Calculated properties

Q: What does r2SCAN+rVV10 give for CsAuTe in P63/mmc?
A: The ρ_calc is 7.09 g/cc, the E_hull (compound itself excluded from the hull) is 25 meV/atom and the E_coh is 3.13 eV/atom.

Experimentally, NaNiO2 (monoclinic Jahn-Teller distorted layered structure, C2/m) has an ordered moment of 1 μB (powder, for Ni, neutron diffraction).
Q: What does r2SCAN+U give for NaNiO2 in C2/c (remark: the magnetic order is undecided)?
A: The largest site-resolved magnetic moment is 1.02 μ_B, the net magnetization is 0.30 T and the lowest energy among non-FM spin configurations, referenced to FM is 1 meV per magnetic atom.

Q: What does r2SCAN+rVV10 give for BaAgTlC3S2 in P-3m1?
A: The total magnetic moment per atom is 0.0 μB/atom.

Task: estimate the DFT (r2SCAN) result for LiMnNi2 in #225.
Answer: total magnetic moment per atom 1.1 μB/atom

Q: What does r2SCAN+U give for Ca2TiTcO6 in P21/c?
A: The ΔHf is -3.0 eV/atom.

Task: estimate the r2SCAN+U+rVV10 result for CoVO4 in #13.
Answer: ΔHf -1.8 eV/atom

Task: estimate the DFT-PBE result for Fe2Zn in #227.
Answer: total magnetic moment per atom 1.3 μB/atom

Q: What does DFT (r2SCAN) give for ordered Rb0.5Li0.5Br in #63?
A: The total magnetic moment per atom is 0.0 μB/atom.